DFT results

Q: What does DFT-HSE06 give for MgPdNiIn in F-43m (remark: without LO-TO splitting)?
A: The top zone-centre optical mode is 259 1/cm.

Task: estimate the DFT-r2SCAN result for the strontium copper silver arsenide Sr3CuAg2As3 in R32 (pressure: 2 GPa).
Answer: lowest optical phonon frequency at Γ (imaginary shown as negative) 70.42 1/cm

Q: What does DFT-PBEsol give for intermetallic TiAuAl in F-43m?
A: The shear modulus (VRH average) is 58.23 GPa, the VRH-averaged elastic modulus E is 152.0 GPa, the elastic stiffness constant C11 is 185.3 GPa, the elastic stiffness constant C12 is 102.7 GPa and the elastic stiffness constant C44 is 73.30 GPa.

Task: estimate the optB88-vdW result for intermetallic YScTa in I4mm.
Answer: ΔH_f 0.22 eV atom⁻¹

Task: estimate the DFT-r2SCAN result for Cs3KAuCl3 in P4/mmm.
Answer: ΔH_f -1.73 eV atom⁻¹

Task: estimate the WC result for MgSc3Mn2 in P4/mmm (on the lattice of MgSc3Ru2).
Answer: N(E) within ~0.2 eV of E_F 1.238 states/eV per atom, near-E_F spin polarization -60.08 % and largest on-site spin moment 1.968 μB

Task: estimate the GW (G0W0@r2SCAN) result for the sodium mercury selenide Na2HgSe2 in I4/mmm.
Answer: computed band gap 2.80 eV

Q: What does SCAN give for NiSiO3 in R-3 (-2.25% uniaxial strain along [0001], other dimensions held)?
A: The computed band gap is 2.93 eV.

Experimentally, unstrained WSe2 (P63/mmc) has a highest zone-centre phonon of 310 cm⁻¹ (resonant Raman scattering).
Q: What does DFT (LDA) give for 2H-tungsten diselenide in P6_3/mmc (+2.25% shear, axes [1-100] and [11-20]) (remark: without LO-TO splitting)?
A: The top zone-centre optical mode is 309 1/cm.

Task: estimate the HSE12+SOC result for Ga3InPSb3 in P3m1 (uniaxially strained by -1% along [0001]).
Answer: computed minimum direct band gap 0.275 eV, E(ε) − E(0) 1.051 meV per atom and uniaxial tensile stress (negative in compression) -1.207 GPa

Q: What does DFT-PBEsol give for the niobium tungsten ruthenium silicide NbWRu6Si4 in I4/mmm (remark: without LO-TO splitting)?
A: The top zone-centre optical mode is 418 1/cm.

Q: What does PBEsol+DMFT give for CaB2TiO6 in R-3c?
A: The maximum long-time d-shell magnetic moment in the paramagnetic phase is 0.000 μB and the largest unscreened (instantaneous) d-shell local moment is 1.150 μB.

Q: What does PET-OMat-S (machine-learned potential) give for TiGeO4 in I-4m2 (-3% biaxial strain parallel to (001), zero out-of-plane strain)?
A: The E(ε) − E(0) is 30.03 meV per atom and the average in-plane stress (tensile positive) is -15.26 GPa.

Task: estimate the DFT-r2SCAN result for perovskite bismuth indate in Pna2_1 ((010) in-plane biaxial strain of +1%).
Answer: computed minimum direct band gap 3.607 eV

Q: What does DFT-HSE06 give for Y6Ge3Se2S in C2/m (-0.75% biaxial strain in the (001) plane)?
A: The computed band gap is 0.00 eV.

Task: estimate the r2SCAN+D3(BJ) result for the barium strontium calcium oxide BaSrCa2O8 in C2/m.
Answer: ΔH_f -2.11 eV atom⁻¹